Calculated properties

Si5C3Ge2 in C2, (1 0 0)-oriented surface, film thickness 15.3 Å
functional: r²SCAN
electron affinity (EA): 4.32 eV

TiNbC2 in R-3m, (10-10)-oriented surface, film thickness 3.6 Å
functional: GGA-PBE
remark: doubtful: it includes the strain energy of another functional's geometry
specific surface energy: 2.78 J/m^2

InB2P2As in I-4m2, neutral vacant phosphorus site, supercell of 30 atoms
functional: GGA-PBE
average DOS within approximately ±0.4 eV of the Fermi level: 0.179 states/eV per atom

sudburyite (palladium antimonide) in P63/mmc
functional: GGA-PBE
enthalpy of formation: -0.43 eV per atom

fcc silver
functional: PBE+D3
calculated E_gap: 0.00 eV
expt.: band gap 0 eV (a metal, no gap)

orthorhombic nickel germanide in Pnma, (0 0 1)-oriented surface, film thickness 11.5 Å
functional: MACE-MPA-0 (machine-learned potential)
specific surface energy: 1.24 J/m^2

In2AlGa2As5 in P1
functional: LDA
CBM effective mass: 0.03 m_e

Ga4AsSb3 in Amm2, neutral As-on-Sb antisite (site 1 of 2), 32-atom cell, from the pure elements
functional: PBE+D3(BJ)
remark: doubtful: it includes the strain energy of another functional's geometry
E_form: -0.19 eV

ordered Mo0.5W0.5Se2, chromium substitutional on tungsten in a sheet, 12.5% Cr substitution
functional: GGA-PBE
remark: doubtful
calculated width of the largest electronic gap close to EF: 1.322 eV
calculated electronic gap between occupied and empty levels: 1.322 eV

silicon-I
functional: GGA-PBE
cell volume per atom: 20.5 Å^3/atom
expt.: volume 20.02 Å³/atom (298 K, diffraction)

TaWS3Se in P3m1, antimony substitutional on selenium, site fraction 1/4
functional: r2SCAN+D3(BJ)
average DOS within approximately ±0.4 eV of the Fermi level: 0.526 states/eV per atom

bismuth telluride in R-3m, isolated sheet, 2L
functional: LDA (VWN)
calculated Eg^dir: 0.548 eV
expt.: bulk Bi2Te3 (R-3m): smallest direct gap 0.18 eV

WS2 in P63/mmc, sheet, 2 layers
functional: PET-MAD-S 1.6+D3(BJ) (machine-learned potential)
cleaving energy: 0.51 J/m^2

SnGe2Te2Se in P1
functional: LDA
remark: doubtful: the gap is so narrow that the bands may be inverted
hole effective mass (harmonic mean over directions): 0.086 m_e

CsFeS2 in Imm2, neutral vacant iron site, 32-atom simulation cell, with respect to the elemental phases
functional: LDA
remark: doubtful: it includes the strain energy of another functional's geometry
E_form: 3.49 eV

PtCuAl2 in P4/mmm
functional: GGA-PBEsol
a-axis lattice constant: 4.078 Å
unit cell dimension c: 3.288 Å

Si8GeCSn6 in Cm
functional: AM05
calculated E_gap: 0.00 eV

HfGeSnSiO8 in I-4m2
functional: GGA-PBEsol
CBM effective mass: 0.24 m_e

ordered WS1.5Se0.5 in P-3m1, neutral selenium-on-sulfur antisite defect (site 2 of 3), 36-atom simulation cell, with respect to the elemental phases
functional: PBE+D3(BJ)
E_form: 0.59 eV

ordered MoS1.5Se0.5 in Pm, isolated sheet, 1-layer-thick film
functional: PBE+D3(BJ)
VBM depth below vacuum: 5.72 eV

nickeline (nickel arsenide), neutral arsenic-on-nickel antisite defect, Ni-rich environment, 32 atoms per supercell
functional: LAK
remark: doubtful: it includes the strain energy of another functional's geometry
E_form: 3.29 eV

YCu in Pm-3m, gallium substitutional on copper, site fraction 1/16
functional: GGA-PBEsol
substitution energy: -0.76 eV

Fe3Si in Pm-3m, (111) surface, 6.2 Å film
functional: GGA-PBE
specific surface energy: 1.85 J/m^2

zinc-blende indium nitride
functional: r²SCAN
incompressibility: 140 GPa
expt.: InN (wurtzite, P63mc): bulk modulus 139 GPa (from measured elastic constants)

tin monoxide in Pmn21, isolated sheet, 3L
functional: PBE+D3(BJ)
electron affinity (EA): 3.26 eV
expt.: SnO (P4/nmm): electron affinity 3.8 eV (printed film about 4 nm thick, UPS)

TaMoCo6 in P4/mmm
functional: GGA-PBEsol
a-axis lattice constant: 5.042 Å
unit cell dimension c: 3.558 Å

LiAgF2 in Pmn21, (1 1 0)-oriented surface, film thickness 8.5 Å
functional: WC
specific surface energy: 0.25 J/m^2

Mg2PdAg in Cmmm, under +1.2% of biaxial strain in the (110) plane
functional: PW91
average DOS within approximately ±0.4 eV of the Fermi level: 0.346 states/eV per atom

BeZn2SSe2 in P3m1
functional: SevenNet-0 (machine-learned potential)
cell volume per atom: 20.6 Å^3/atom

ordered Zn0.25Cd0.75Se in P-43m
functional: HSE06@PBE
calculated width of the largest electronic gap close to EF: 1.498 eV
calculated electronic gap between occupied and empty levels: 1.498 eV

YScTaNbO8 in P2
functional: SevenNet-0 (machine-learned potential)
enthalpy of formation: -3.17 eV per atom

ThMn2Ge2 in I4/mmm
functional: GGA-PBEsol
a-axis lattice constant: 3.982 Å
unit cell dimension c: 10.69 Å
crystal density: 9.549 g/cm³
nearest-neighbor distance averaged over all atoms: 2.547 Å
smallest interatomic separation: 2.407 Å
expt.: a = 4.084, c = 10.93 Å (ThCr2Si2 type)